GGA-PBEsol predicts that rutile SnO2 in P42/mnm (-3% biaxial strain in the (100) plane) has a cell volume per atom of 11.9 Å³ per atom. Experimentally, unstrained SnO2 (P42/mnm) has a volume of 11.97 Å³/atom (diffraction).
mBJ+SOC predicts that ordered In0.5Al0.5Te in I-42d, tetragonal has an electron effective mass of 0.43 m0.
GGA-PBEsol predicts that Y4PSe2O in P2/m has a ΔEf of -2.04 eV/atom.
HSE predicts that Nb5RuGe2 in P-4m2 has a calculated VBM–CBM gap of 0.00 eV.
r²SCAN+D3(BJ) gives C4H8N10O8 in P-1, triclinic (at 1 GPa) (remark: doubtful) a hole conductivity effective mass (directional harmonic mean) of 5.090 m0.
r²SCAN gives Ni8Zn in I4/mmm, tetragonal a total magnetic moment per atom of 0.52 Bohr magnetons per atom.
rev-vdW-DF2 gives antimony selenobromide in P3m1, trigonal a cell volume per atom of 29.8 Å³ per atom.
LDA predicts that WRuIr2O8 in Cmm2, orthorhombic has a cell volume per atom of 10.5 Å³ per atom.
LDA predicts that CrRh2Pb in I4/mmm, tetragonal has a reflectance (589 nm) of 61.31 %, a refractive index n (λ = 589 nm) of 3.261, an extinction coefficient at 589 nm of 3.944, a refractive index n (λ = 193 nm) of 1.620 and an extinction coefficient at 193 nm of 2.055.
LDA gives In5GaAs4Sb2 in P3m1, trigonal a cell volume per atom of 28.7 Å³ per atom.
rSCAN predicts that Hf6CoGa2 in P-62m, hexagonal (at 12 GPa) has a calculated VBM–CBM gap of 0.00 eV.
HSE predicts that Nb2W3Mo4 in P-3m1 has a cell volume per atom of 16.0 Å³ per atom.
GGA-PBEsol gives bismuth niobate in Cmc21, orthorhombic a cell volume per atom of 13.7 Å³ per atom. Experiment gives BiNbO4 (P-1) a volume of 13.55 Å³/atom (diffraction).
PET-OMat-S (machine-learned potential) gives BaPt in P63/mmc, hexagonal a bulk modulus K of 43 GPa.
MS2 gives Ba2Y2O5 in P4/mmm, tetragonal a calculated VBM–CBM gap of 2.29 eV.
GGA-PBEsol gives MnPdS2 in R-3m a total magnetic moment per atom of 0.49 Bohr magnetons per atom.